Computed values

At the WC level, C15 NbCo₂ shows a density of states within about 0.2 eV of the Fermi level of 1.603 states/eV per atom.
At the EAM (force field) level, Zr₇Ni₆ (R-3m, rhombohedral) shows a bulk modulus of 123 GPa.
According to HSE06+D3, C₈H₂₀AuF₆N₄P (C2/m, monoclinic) (at 3 GPa) has a calculated band gap of 4.64 eV.
At the GGA-PBEsol level, skutterudite LaRu₄Sb₁₂ (-0.75% axial strain in the [001] direction) shows a density of states within about 0.4 eV of the Fermi level of 0.500 states/eV per atom, an energy relative to the unstrained cell of 0.803 meV/atom and a uniaxial stress, positive in tension of -1.442 GPa.
At the HSE06 level, ZnMnSi (P4/nmm, tetragonal) (remark: not the ground state; doubtful: the cell isn't fully relaxed) shows an energy of formation of 0.03 eV per atom.
At the vdW-DF3-opt1 level, C₁₄H₁₄Cl₂HgN₂O (P-1, triclinic) shows a calculated band gap of 2.13 eV.
According to GGA-PBEsol, Th2CrSnN2As2 (P-4m2) has an energy of formation of -0.94 eV per atom.
According to GGA-PBEsol, Rb2Ag2ZrSe4 (C222) has a volume of 28.9 Å³ per atom.
At the GGA-PBEsol level, Cs₂CuBrCl₆ (I4/mmm, tetragonal) (shear strain of +1.5% between the [001] and [100] directions) (remark: doubtful) shows a hole mass (harmonic mean over directions) of 0.437 m_e.
According to CAM-B3LYP, Y2S2Se (R-3m) has a calculated band gap of 6.02 eV.
At the LDA level, InAl₄P₂As₃ (Imm2, orthorhombic) (remark: doubtful: it includes the strain energy of another functional's geometry) shows an energy of formation of -0.46 eV per atom.
According to HSE06, CaAg₆Si₂ (P4/mmm, tetragonal) has a density of states within about 0.2 eV of the Fermi level of 0.246 states/eV per atom, an elastic constant C11 of 117.9 GPa, an elastic constant C13 of 71.14 GPa and an elastic constant C44 of 44.58 GPa.
Measurements on unstrained MgSc2S4 (Fd-3m) find a band gap of 3.0 eV (powder, 300 K, optical). According to HSE06+D3(BJ), magnesium scandium sulfide (MgSc₂S₄) (R-3m, rhombohedral) (shear strain of +1.8% between the [11-20] and [1-100] directions) has a calculated band gap of 2.68 eV.
According to GGA-PBEsol, Ta₆V₂Pd (Immm, orthorhombic) (+1% axial strain in the [010] direction) has a volume of 16.4 Å³ per atom.
According to HSE06, Ba3Ca2Nb4O15 (P3m1) has a volume of 13.7 Å³ per atom.
According to MS1, Sc₂AlInSe₆ (Cm, monoclinic) (remark: doubtful: it includes the strain energy of another functional's geometry) has an energy of formation of -1.19 eV per atom.
According to PET-OMat-S (machine-learned potential), CoBiO₃ (Pm-3m, cubic) has a volume of 11.0 Å³ per atom.
According to SevenNet-l3i5 (machine-learned potential), Cs₂PdHg₂Cl₈ (C2/m, monoclinic) (remark: without LO-TO splitting) has a top optical phonon of 335 cm⁻¹.
According to PET-MAD-S 1.6+D3(BJ) (machine-learned potential), Sb₂STe₂ (P2/m, monoclinic) (+1% axial strain in the [010] direction) has an energy relative to the unstrained cell of 0.520 meV/atom and a uniaxial stress, positive in tension of 0.529 GPa.
According to r²SCAN, MgZrHg (P4/nmm, tetragonal) has an energy of formation of -0.19 eV per atom.
According to r²SCAN, V₇Cr₆ (R-3m, rhombohedral) (+4.5% (0001) biaxial strain) (remark: doubtful: the average over energy may be far from the value at the Fermi level itself, and can even change the other way) has a density of states within about 0.4 eV of the Fermi level of 0.956 states/eV per atom.
At the rVV10 level, UFe₂Ge₂ (I4/mmm, tetragonal) shows an energy of formation of -0.24 eV per atom.
At the PBEsol+DMFT level, MgNbCo₄Ga₂ (P4/mmm, tetragonal) shows a largest lasting moment of a d shell in the paramagnet of 0.306 μB, a largest instantaneous moment of a d shell of 1.692 μB and a mass enhancement of the quasiparticles of 1.617.
According to PBEsol+DMFT, FeRhPd₂ (P4/mmm, tetragonal) has a largest lasting moment of a d shell in the paramagnet of 2.912 μB and a largest instantaneous moment of a d shell of 3.051 μB.
In the lab, C10H5ClF2N2OS (P-1) shows a = 6.929, b = 7.33, c = 12.179 Å (single crystal, 296 K, single-crystal XRD, on the paper's own axes). At the rVV10 level, C10H5ClF2N2OS (P-1) shows a lattice constant a of 6.856 Å, a lattice constant b of 7.033 Å, a lattice constant c of 12.02 Å, a density of 1.782 g/cm³ and a mean distance to the nearest neighbour of 1.255 Å.
According to r²SCAN, MgMnIrPt (F-43m, cubic) (remark: not the ground state) has an energy of formation of -0.56 eV per atom.
According to LDA, MgAl₂B₆ (P6/mmm, hexagonal) has a density of states within about 0.2 eV of the Fermi level of 0.090 states/eV per atom.
According to BEEF-vdW, Zn2V3MnO8 (R-3m) (remark: doubtful: it includes the strain energy of another functional's geometry) has an energy of formation of -1.97 eV per atom.
According to PBEsol+D3, lithium hexafluorogermanate (Li₂GeF₆) (R3, rhombohedral) has an energy of formation of -2.75 eV per atom.
According to revTPSS, KBa₂O₆Br (R-3, rhombohedral) has a calculated smallest direct gap of 2.215 eV.
In the lab, unstrained TiC (Fm-3m) shows a volume of 10.13 Å³/atom (diffraction). According to MEAM (force field), cubic titanium monocarbide (-0.5% axial strain in the [110] direction) has a volume of 10.8 Å³ per atom.
According to HSE06, Ca5Se4Te (I4/m) has an energy of formation of -2.12 eV per atom.